TiTaN in Cmmm; GGA-PBE; lattice constant a 7.009 Å; lattice constant b 7.248 Å; lattice constant c 3.073 Å; density 10.33 g/cm³; mean distance to the nearest neighbour 2.083 Å; mean distance from N to its 6 nearest neighbours 2.117 Å
Cs2Ta2Se3S3 in P3m1, 2 + 2 superlattice; PBE0; theoretical band gap 1.6 eV
MoTaAs2 in No. 11; GGA-PBE; volume 17 Å³/atom
Bi2SrBa3 in No. 71; r²SCAN; density of states within about 0.4 eV of the Fermi level 0.435 states/eV per atom
WSSe, two-dimensional crystal, two layers, parallel, Se over a hollow; PBE+D3(BJ) (remark: doubtful); ionization energy 5.6 eV
AlInGa2As4 in P-4m2, 2 + 2 superlattice; optB88-vdW; hole mass (harmonic mean over directions) 0.072 m_e
AuAgSrEuAs2 in No. 156, 1 + 1 superlattice; PET-OMat-S (machine-learned potential); shear modulus (Hill average) 28.52 GPa; Young's modulus (Hill average) 72.64 GPa; highest zone-centre vibration of the computed cell 175.7 cm⁻¹; Poisson's ratio (Hill average) 0.274; longitudinal speed of sound in a polycrystal 3.438 km/s; transverse speed of sound in a polycrystal 1.919 km/s
NbTaCN in No. 6; revPBE (remark: doubtful: it includes the strain energy of another functional's geometry); energy of formation -0.6 eV/atom
tetragonal NbKO3; SCAN (remark: doubtful: it includes the strain energy of another functional's geometry); energy of formation -2.9 eV/atom; vs measured: NbKO3 (orthorhombic perovskite, Amm2): formation enthalpy = -2.769 eV/atom (powder, 298 K, oxide melt solution calorimetry with thermochemical cycle)
VMoS4 in No. 187; rev-vdW-DF2; density of states within about 0.4 eV of the Fermi level 0.319 states/eV per atom; spin polarisation near the Fermi level -15.54 %; largest spin moment on one atom 0.648 μB
GaInS2, two-dimensional crystal, two layers, parallel, S over a hollow; HSE06@PBE; theoretical smallest direct gap 2.281 eV
NbWMo in Fmm2; r2SCAN+rVV10; theoretical band gap 0.0 eV
cubic perovskite CdCsCl3; HSE06@PBE; theoretical band gap 3.0 eV; vs measured: CdCsCl3 (P63/mmc): optical gap = 4.75 eV (optical absorption)
Mo2Ta in No. 69; r²SCAN; density 12.63 g/cm³; mean distance to the nearest neighbour 2.716 Å; lattice constant a 3.193 Å; lattice constant b 4.583 Å; lattice constant c 13.40 Å; mean distance from Ta to its 8 nearest neighbours 2.783 Å
InS, two-dimensional crystal, two layers, turned 180°, S over a hollow; rVV10; electron affinity 5.2 eV
Si3GeSn2 in I-4m2; GGA-PBEsol; volume 25 Å³/atom